Computed values

* CaSiN2 [Pbca]: r2SCAN+rVV10 volume 12 Å³/atom [observed: volume = 12.11 Å³/atom (150 K, diffraction)]
* stannous sulfide [Pnma]: HSE06+D3 E_f -0.5 eV/atom [observed: formation enthalpy = -105 kJ/mol]
* TlLa11Mo12N36 [C2]: HSEsol E_f -0.9 eV/atom
* KCa2Au4 [I4/mmm]: r2SCAN E_f -0.6 eV/atom
* Ti35N36 [P3m1]: PBEsol bulk modulus B0 298 GPa
* Ba4Pb3TiO12 [R-3c]: HSE06 net magnetic moment μ 0.0 μB/atom
* HgSc2HfS6 [C2/m]: G₀W₀@r2SCAN, before the exciton computed fundamental gap from G0W0 without electron–hole interaction 2.77 eV
* Ba3Ti3O6(BO3)2 [P-62m]: r2SCANh net magnetic moment μ 0.0 μB/atom